{"formula": "C14H24N2NiO15P4", "sg": "C2/c", "case": "-2% biaxial strain in the (001) plane", "xc": "rVV10", "magnetic moment [μ_B/atom]": 0.03}
{"formula": "RuAgF6", "sg": "R-3", "case": "uniaxially strained by +2.4% along [0001]", "xc": "PBEsol0", "magnetic moment [μ_B/atom]": 0.38}
{"formula": "CaCr2In4", "sg": "I4/mmm", "xc": "r²SCAN", "remark": "not the ground state", "isotropic aggregate V_S [km s⁻¹]": 2.004, "elastic-constant Debye temperature T_D [K]": 235.9}
{"formula": "La3Cr2N6", "sg": "I4/mmm", "case": "antiferromagnetic order between adjacent (100) planes", "xc": "MS-PBEl", "average DOS within approximately ±0.4 eV of the Fermi level [states/eV per atom]": 0.458}
{"formula": "Ti3Pd5", "sg": "P4/mmm", "case": "at a pressure of 15 GPa", "xc": "GGA-PBEsol", "V/N [Å³ per atom]": 14.0}
{"formula": "Rb3SiH7", "sg": "P4/mbm", "xc": "LDA", "conduction-band effective mass [m_e]": 0.70}
{"formula": "LiHg2InS4", "sg": "Pmn2_1", "xc": "r2SCANh+SOC", "theoretical minimum direct band gap [eV]": 1.823}
{"formula": "Co3Pt", "sg": "I4/mmm", "case": "uniaxially strained by -3% along [001]", "xc": "GGA-PBEsol", "average DOS within approximately ±0.2 eV of the Fermi level [states/eV per atom]": 1.122, "spin polarisation near the Fermi level [%]": -66.72, "largest single-site spin moment (m_max) [Bohr magnetons]": 1.742, "magnetocrystalline anisotropy K per atom (K > 0 for an easy axis) [meV atom⁻¹]": 0.088, "volumetric magnetocrystalline anisotropy K_mc (positive for easy axis, negative for easy plane) [MJ/m³]": 1.210, "μ_orb of the most magnetic element [Bohr magnetons]": 0.062, "observed": "unstrained Co3Pt (phase not stated): magnetic anisotropy constant 2 MJ/m³ (298 K)"}
{"formula": "D019 Fe3Ge", "xc": "GGA-PBEsol", "V/N [Å³ per atom]": 11.5, "observed": "volume 12.21 Å³/atom (diffraction)"}
{"formula": "zirconium diselenide (ZrSe2)", "sg": "P4/nmm", "xc": "LDA", "remark": "doubtful: it includes the strain energy of another functional's geometry", "ΔE_f [eV atom⁻¹]": -1.13}
{"formula": "dipotassium oxide (K2O)", "case": "nanosheet, using the Tl2O cell parameters", "xc": "r²SCAN", "lowest optical phonon frequency at Γ (imaginary shown as negative) [cm-1]": 141.2}
{"formula": "InGaZnO4", "sg": "R3m", "case": "+1.5% biaxial strain in the (10-10) plane", "xc": "GGA-PBEsol", "V/N [Å³ per atom]": 11.9}
{"formula": "Cs3RhF6", "sg": "C2/m", "case": "[010] axis strained by +2%, remaining dimensions unchanged", "xc": "r²SCAN", "E_strained − E_unstrained [meV atom⁻¹]": 0.691, "uniaxial stress (tension positive) [GPa]": 0.925}
{"formula": "Mg2HgZnS4", "sg": "I-42m", "xc": "GGA-PBEsol", "elastic constant C13 [GPa]": 54.73, "elastic constant C33 [GPa]": 76.03, "elastic constant C44 [GPa]": 28.85, "Poisson's ratio (Voigt–Reuss–Hill average)": 0.354, "longitudinal acoustic velocity (polycrystalline average) [km s⁻¹]": 4.686, "isotropic aggregate V_S [km s⁻¹]": 2.230}
{"formula": "TiNi7", "sg": "P-6m2", "xc": "MS-B86bl", "V/N [Å³ per atom]": 11.0}
{"formula": "Ta3CrAl2C2", "sg": "P3m1", "case": "+1% biaxial strain parallel to (0001)", "xc": "SOGGA", "average DOS within approximately ±0.2 eV of the Fermi level [states/eV per atom]": 0.421, "E_strained − E_unstrained [meV atom⁻¹]": 3.091, "mean in-plane normal stress in the tension-positive convention [GPa]": 3.650}